With DFT-r2SCAN, we obtain for the (110) surface of MnRh2Al [Fm-3m] (4.2 Å film) a net magnetic moment of 1.16 μB/atom.

Calculations on a neutral vacant magnesium site in Mg2NiAg [No. 225] (32-atom simulation cell) with optB88-vdW yield a density of states within about 0.4 eV of the Fermi level of 0.448 states/eV per atom.

Calculations on a nitrogen atom occupying an oxygen lattice site in MgCdZn2O4 [No. 82] (1 of 16 replaced) with HISS yield a calculated widest gap near the Fermi level of 2.630 eV, a calculated gap between filled and empty levels of 2.630 eV, a net spin moment of the cell of 1 μB and a largest spin moment on one atom of 0.658 μB.

With r²SCAN+rVV10, we obtain for MnCoCdSi(110) [No. 99] (5.8-Å-thick slab) (remark: doubtful: it includes the strain energy of another functional's geometry) a surface energy of 1.61 J/m2.

With DFT-HSE06, we obtain for a sodium atom occupying a palladium lattice site in CsCl-type PdAl (1 of 16 replaced) a density of states within about 0.4 eV of the Fermi level of 0.274 states/eV per atom.

Calculations on a neutral sulfur antisite on the titanium site in a sheet of TiS3 (supercell size: 32 atoms, chemical potential limit: Ti-rich) with SevenNet-0 (machine-learned potential) yield a formation energy of 6.95 eV.

With DFT-r2SCAN, we obtain for Pd3CuGa2 [No. 123] a volume of 14.0 Å³/atom.

Calculations on γ-H4NBr [P4/nmm] with PET-OMat-S+D3(BJ) (machine-learned potential) yield a volume of 10.8 Å³/atom. In experiments on it, the volume is 11.70 Å³/atom (diffraction).

With r²SCAN+rVV10, we obtain for Cs4RuO4(010) [No. 12] (9.9-Å-thick slab) a net magnetic moment of 0.22 μB/atom.

Calculations on Rh2Pt4In5Sn3 [No. 6] with vdW-DF2 (remark: doubtful: it includes the strain energy of another functional's geometry) yield an energy of mixing from RhPt2Sn4 and RhPt2In4 in the R-3m structure of -2.482 meV/atom.

With DFT-PBEsol, we obtain for a neutral titanium antisite on the zirconium site (site 3 of 3) in Zr5Ti3N8 [No. 10] (32-atom simulation cell) a density of states within about 0.4 eV of the Fermi level of 0.382 states/eV per atom.

With rev-vdW-DF2, we obtain for Hf4ZrSe10 [C2/m] (remark: doubtful) a mean electron effective mass of 0.42 m_e.

Calculations on L12 VRh3(111) (8.7-Å-thick slab) with DFT-HSE06 yield a calculated band gap of 0.00 eV.

Calculations on MgPb3Te2SSe [P1] with DFT-HSE06 yield a calculated band gap of 0.83 eV.

Calculations on the (001) surface of Mg2Y [I41/amd] (6.9 Å film) with DFT (LDA) (remark: doubtful: it includes the strain energy of another functional's geometry) yield a surface energy of 0.95 J/m2.

With r²SCAN+rVV10, we obtain for a neutral gallium antisite on the palladium site in PdNi3Ga3Al [No. 146] (32-atom supercell, referenced to the pure elements) a formation energy of 1.44 eV.